tetragonal Sc2RuIn intermetallic [P4/mmm, #123]
functional: PET-OMat-S (machine-learned potential)
cell volume per atom: 19.6 Å3/atom
experiment: volume = 19.23 Å³/atom (293 K, diffraction)

orthorhombic NaCN [Pnma, #62]
functional: PBEsol
cell volume per atom: 26.3 Å3/atom

orthorhombic ordered Hf0.5Ti1.5CrSi2 [Amm2, #38]
functional: HSE06
cell volume per atom: 14.4 Å3/atom

In3GaAs4 [Amm2]
functional: PBEsol
cell volume per atom: 28.3 Å3/atom

orthorhombic strontium cobalt phosphide (SrCo5P2) [Immm, #71]
functional: r2SCAN
cell volume per atom: 13.0 Å3/atom

trigonal potassium lithium palladium chloride (KLiPdCl6) [P312, #149]
functional: LDA
cell volume per atom: 24.0 Å3/atom

In4PAsBi2 [Amm2]
functional: optPBE-vdW
cell volume per atom: 34.1 Å3/atom

hexagonal ordered HfSb0.25As0.5P0.25 [P-6m2, #187]
functional: MACE-MPA-0 (machine-learned potential)
cell volume per atom: 20.3 Å3/atom

tetragonal calcium iridium cobalt silicide (CaIrCoSi2) [I-4m2, #119]
functional: r2SCAN
cell volume per atom: 15.8 Å3/atom

monoclinic tin zinc sulfide (SnZnS2) [Cm, #8]
functional: r2SCAN+D3(BJ)-ATM+SOC
cell volume per atom: 22.4 Å3/atom

monoclinic ordered Sn0.5Ge0.5S1.5Se0.25Te0.25 [Cm, #8]
functional: PBEsol
cell volume per atom: 22.4 Å3/atom

rhombohedral ordered Mg0.75Hg0.25Te0.75Se0.25 [R3m, #160]
functional: PBEsol+D3
cell volume per atom: 30.7 Å3/atom

trigonal aluminum carbide (Al2C) [P-3m1, #164]
functional: PBEsol
cell volume per atom: 12.2 Å3/atom

K5RbBr6 [Cm]
functional: r2SCAN+D4
cell volume per atom: 36.6 Å3/atom

Ge2Sb3O10 [C2/m]
functional: r2SCAN
cell volume per atom: 12.0 Å3/atom

tetragonal Pt2Co3NiCu2Ru8 [I4mm, #107]
functional: SevenNet-l3i5 (machine-learned potential)
cell volume per atom: 13.2 Å3/atom